Within DFT (LDA), the (110) surface of Hf2NiAg3 (P4mm) (9.7 Å film) is found to have a magnetic moment of 0.00 μB per atom.
A (100) slab of DyCu2Si2 (I4/mmm) (3.9 Å thick layer) was studied in DFT (r2SCAN) (remark: doubtful: the cell isn't fully relaxed), where its magnetic moment equals 0.95 μB per atom.
Within r2SCAN+rVV10, Ni2Cu (I4_1/amd) is found to have a magnetic moment of 0.39 μB per atom.
Within hybrid DFT (HSE06), a (100) slab of TiNbO4 (Pmma) (5.8 Å thick layer) is found to have a magnetic moment of 0.06 μB per atom.
A (11-20) slab of Cr2TaNbC4 (R-3m) (7.7 Å thick layer) was studied in DFT (r2SCAN), where its magnetic moment equals 0.58 μB per atom.
A (100) slab of FePt2Ni (I-4m2) (9.3 Å thick layer) was studied in DFT (r2SCAN), where its magnetic moment equals 1.24 μB per atom.
Within DFT-PBEsol, the (110) surface of Cs2Rh2NiS4 (Fmmm) (5.1 Å film) is found to have a magnetic moment of 0.13 μB per atom.
A (11-20) slab of YCo2Zn (R3m) (8.0 Å thick layer) was studied in DFT-PBEsol, where its magnetic moment equals 0.52 μB per atom.
Within AM05, a (100) slab of MoFePtNi (I-4m2) (7.2 Å thick layer) is found to have a magnetic moment of 0.54 μB per atom.
Cu2MgZnP4O14 (C2) was studied in hybrid DFT (HSE06) (remark: doubtful: two programs disagree under PBEsol), where its magnetic moment equals 0.09 μB per atom.
CeNiBi (F-43m) was studied in DFT-PBEsol, where its magnetic moment equals 0.29 μB per atom.
Pu2O2ICl (P4mm) was studied in DFT (r2SCAN) (remark: doubtful: the cell isn't fully relaxed), where its magnetic moment equals 1.67 μB per atom.
Within DFT-PBEsol, the (0001) surface of MgCoO3 (R-3) (18.0 Å film) is found to have a magnetic moment of 0.20 μB per atom.
The (010) surface of TiCo3Al2 (Cmmm) (18.3 Å film) was studied in BEEF-vdW, where its magnetic moment equals 0.09 μB per atom.
Within DFT-PBEsol, Ta2RuCo3Ni2 (Cmmm) is found to have a magnetic moment of 0.23 μB per atom.
In the lab, Mn2CoGa (F-43m) shows a saturation moment per atom of 0.495 μB (polycrystal, 5 K, SQUID). inverse Heusler Mn2CoGa was studied in hybrid DFT (HSE06) (remark: doubtful: the run may have ended in a false, metastable or unconverged electronic or spin state), where its magnetic moment equals 2.00 μB per atom.
MnFe4 (Fmmm) was studied in DFT (r2SCAN), where its magnetic moment equals 2.03 μB per atom.
Within hybrid DFT (HSE06), a (101) thin film of EuRu2As2 (t ≈ 8 Å, outermost As atoms replaced with Sb) is found to have a magnetic moment of 1.54 μB per atom.
A (100) slab of FeIrPt6 (I4/mmm) (9.6 Å thick layer) was studied in DFT-PBEsol, where its magnetic moment equals 0.55 μB per atom.
Within hybrid DFT (HSE06), a (100) slab of FeCoGa (I4mm) (5.7 Å thick layer) is found to have a magnetic moment of 1.57 μB per atom.
Within hybrid DFT (HSE06), FeCo5 (Cmmm) is found to have a magnetic moment of 2.07 μB per atom.
RhCoPt2 (R-3m) was studied in HSEsol (remark: doubtful: the cells may be in different spin or electronic states, so their differences needn't come from the stated change), where its magnetic moment equals 0.67 μB per atom.
Within hybrid DFT (HSE06), GdNbO4 (C2/c) is found to have a magnetic moment of 1.17 μB per atom.
The (100) surface of MnTiO3 (Pnma) (10.6 Å film) was studied in hybrid DFT (HSE06) (remark: not the ground state), where its magnetic moment equals 1.00 μB per atom.